Calculated properties

## As1 Ga1 In2 P2 (space group P3m1), point defect Hg_In (site 4 of 4), sublattice concentration 1/12
PBE+D3(BJ) results
remark: doubtful
cell spin magnetic moment: 0.000 Bohr magnetons
maximum atom-resolved spin moment: 0.000 Bohr magnetons

## Hf3 N4 Nb1 (space group C2/m), (100) surface plane, 10.4-Å-thick slab
DFT (PBE) results
work function: 4.11 eV

## Ge1 Mo1 Si3 W1 (space group Amm2), (010) surface plane, 6.9-Å-thick slab
PW91 results
D(E) averaged from about 0.2 eV below to about 0.2 eV above EF: 0.670 states/eV per atom

## As2 Bi2 Se1 Te5 (space group P2/m)
PBE+D3(BJ) results
mass density: 7.165 g/cm^3
mean nearest-neighbor separation: 2.897 Å
unit cell dimension a: 7.270 Å
b: 4.166 Å
lattice constant c: 10.11 Å
angle between the a and c axes of the conventional cell: 103.5 degrees

## Mg6SiGe2 (space group Immm), (001) surface, 13.5 Å film
DFT (PBE) results
remark: doubtful: it includes the strain energy of another functional's geometry
surface energy σ: 0.85 J m⁻²

## Ga1 In1 P1 Sb1 (space group P3m1), (11-20) surface plane, 6.3-Å-thick slab
DFT (PBEsol) results
surface energy σ: 0.55 J m⁻²

## O4 Ta1 W1 (space group Pmmm)
DFT-LDA results
D(E) averaged from about 0.4 eV below to about 0.4 eV above EF: 0.403 states/eV per atom

## In3 K1 (space group Fm-3m), (110) surface plane, 10.7-Å-thick slab
DFT (PBE) results
remark: doubtful: it includes the strain energy of another functional's geometry
surface energy σ: 0.04 J m⁻²

## Cd1 Mg1 (space group P3m1), point defect Li_Mg (site 2 of 3), doped with 16.7% lithium
DFT-LDA results
D(E) averaged from about 0.4 eV below to about 0.4 eV above EF: 0.344 states/eV per atom

## Co1 Ge3 Ni3 Si1 (space group Pm), neutral point defect Si_Ni (next to 2 Co, 4 Ge, 2 Ni and 2 Si), 32-atom host supercell, chemical potentials taken from the elemental phases
DFT (r2SCAN) results
energy of formation: 2.31 eV

## α-Si3N4
DFT (PBEsol) results
remark: doubtful: it includes the strain energy of another functional's geometry
formation energy from the elements: -1.21 eV/atom
measured: formation enthalpy = -850.9 kJ/mol (α)

## As2 C1 Sc2 Sr2 (space group P-6m2), neutral point defect v_Sr, 28-atom host supercell, chemical potentials taken from the elemental phases
DFT (r2SCAN) results
remark: doubtful: it includes the strain energy of another functional's geometry
energy of formation: 2.36 eV

## Cd4 Mg1 Te5 (space group I-4m2)
MACE-MPA-0 (machine-learned potential) results
elastic stiffness c44: 17.29 GPa

## Ga2 Te5 (space group I4/m)
HSE06@PBE results
calculated lowest direct bandgap: 1.665 eV
measured: Ga2 Te5 (I4/m): smallest direct gap = 1.36 eV (film, optical absorption corrected for scattering)

## Al3 Ga1 P4 (space group P-43m)
PET-OMAD-S+D3(BJ) (machine-learned potential) results
formation energy from the elements: -0.47 eV/atom

## Cd1 Cl2 (space group R-3m), 2D form, 5-layer
PBE+D3(BJ) results
ionisation energy: 7.92 eV

## Ge1 Ni1 Pd1 Si1 (space group Pmm2)
DFT (PBEsol) results
compression modulus: 163 GPa

## C4 Si3 Sn1 (space group R3m)
DFT (r2SCAN) results
directional harmonic mean hole mass ⟨1/mh*⟩⁻¹: 0.541 m0

## MgSnO3 (space group C2/m), (001) surface, 12.0 Å film
rigid-ion Morse (force field) results
surface energy σ: 1.06 J m⁻²

## InAlAsSb (space group P3m1), (11-20) surface, 8.6 Å film
DFT (PBE) results
calculated lowest direct bandgap: 1.085 eV

## C54 TiGe2, (001) surface plane, 8.8-Å-thick slab
DFT (r2SCAN) results
remark: doubtful: it includes the strain energy of another functional's geometry
surface energy σ: 1.67 J m⁻²

## Sc2GaN3 (space group P-3m1), (10-10) surface, 8.2 Å film
revTPSS results
ionisation energy: 4.19 eV

## Co1 Mn1 Ti2 (space group P4/mmm), (110) surface plane, 8.4-Å-thick slab
DFT (r2SCAN) results
remark: doubtful
work function: 4.46 eV

## S2 Sn1 (space group Fd-3m), (001) surface plane, 5.2-Å-thick slab
HSE06@PBE results
CBM depth below vacuum: 4.30 eV
measured: S2 Sn1 (2H polytype, hexagonal layered, P-3m1): electron affinity = 4.16 eV (single crystal, (001) face, 300 K, IPES and XPS secondary electron cut-off)